Calculated properties

compound	space group	experiment	functional	average volume per atom [A^3/atom]
Cd2Nb2O7	I41md	Cd2Nb2O7 (Fd-3m): volume 12.67 Å³/atom (diffraction)	DFT (r2SCAN)	12.8
RbCu₂NbSe₂S₂	P-4, no. 81	-	r2SCAN+rVV10	28.4
Al₇BN₈	Cm, no. 8	-	DFT (r2SCAN)	9.8
HfV₂C₂	R-3m, no. 166	-	DFT (r2SCAN)	11.6
Ti₂RuIr	P4/mmm, no. 123	-	DFT (r2SCAN)	14.6
NaHoTi₂O₆	P2₁/m, no. 11	-	DFT (r2SCAN)	10.9
ordered In₀.₂Al₀.₈N	Cc, no. 9	-	hybrid DFT (HSE06)	11.2
CsKSi2	P23	-	DFT (r2SCAN)	35.8
CsLiMg2O3	Ama2	-	DFT (r2SCAN)	14.5
Ba₅Sb₃	P6₃/mcm, no. 193	-	r2SCAN+rVV10	42.4
CoNi₉	P2₁, no. 4	-	DFT (r2SCAN)	10.6
YHO	P2₁/c, no. 14	-	PBE0	13.8
NaNi28Zn22Ga5	C2/m	-	DFT (r2SCAN)	11.7
GaAl3O6	R-3	-	hybrid DFT (HSE06)	8.8
Zr3WOs3	R-3	-	DFT (r2SCAN)	17.3
BaLaPd2	P21/m	-	DFT (r2SCAN)	28.2
PrFeSi	P4/nmm, no. 129	-	DFT (r2SCAN)	20.1
CdI2	Ibam	CdI2 (P3m1): volume 35.47 Å³/atom (diffraction)	HSE06+D3	37.8
Hf₂O₃S	P2₁/c, no. 14	-	DFT (r2SCAN)	12.6
HfTe4	P21/m	-	r2SCAN+D4	33.8
Sr7Cu16HgO24	Pmm2	-	r2SCAN+U	13.1
Ca2PbZrO6	P21/c	-	DFT (r2SCAN)	13.3
Ca₄SiTe₂	I-42d, no. 122	-	r2SCAN+rVV10	28.8
Mn₃Pd₂	Pmmm, no. 47	-	r2SCAN+rVV10	14.6
Ag₄CdHf₂OF₁₂	C2/m, no. 12	-	r2SCAN+rVV10	13.9
YBiO	P4/nmm, no. 129	-	r2SCAN+rVV10	21.3
Bi₃In₂Ga₃O₁₂	Ia-3d, no. 230	-	DFT (r2SCAN)	13.2
Nb2ReRuAu2	P4mm	-	DFT (r2SCAN)	16.6
TiNb₆Se₁₃	Pm, no. 6	-	r2SCAN+rVV10	26.6
Ni₄₃Au₁₄Al₂	P-3, no. 147	-	DFT (r2SCAN)	12.3
CrB-type ZrAl	-	-	DFT (r2SCAN)	19.6
Rh₅AsP₂	I4/mmm, no. 139	-	DFT (r2SCAN)	15.6